[rev-vdW-DF2] MoPtTi2 (space group Fm-3m, no. 225): Fermi-surface average of vF = 3.386 10⁵ m/s
[DFT-PBEsol] BN (space group Fmm2): calculated minimum vertical band gap = 4.443 eV [expt.: BN (hexagonal (layered), P63/mmc): smallest direct gap = 6.42 eV (film, 300 K, photocurrent excitation spectroscopy)]
[DFT-PBEsol] Al4As3P (space group Pmm2, no. 25), (001) in-plane biaxial strain of +3%: lowest zone-center optical phonon frequency (negative if imaginary) = 89.54 cm^-1
[DFT-PBEsol] AlFe2Mn (space group I4/mmm, no. 139): largest atomic spin magnetic moment = 2.155 μB
[PBE+D3(BJ)] V2WMoS8 (space group Pmm2), +1.5% biaxial strain in the (010) plane: energy difference ΔE with respect to the unstrained lattice = 5.322 meV/atom, mean biaxial stress (tension positive) = 3.547 GPa
[DFT-r2SCAN] Ag3Cu3Sn2 (space group Pm, no. 6), uniaxially strained by +2% along [001], zero transverse strain: mean nearest-neighbor separation = 2.744 Å, minimum distance from Sn to its nearest neighbors = 2.706 Å, maximum distance from Sn to its first-shell neighbors = 3.172 Å
[PBE+D3(BJ)] S4VW (space group P-6m2, no. 187), uniaxially strained by +1% along [1-100], zero transverse strain: mean nearest-neighbor separation = 2.375 Å, minimum distance from S to its nearest neighbors = 2.345 Å, maximum distance from S to its first-shell neighbors = 2.412 Å
[HSE06@PBE] PtSe2, sheet, uniaxial ΔL/L0 = +2% along the in-plane direction orthogonal to a shortest lattice vector: calculated minimum vertical band gap = 2.000 eV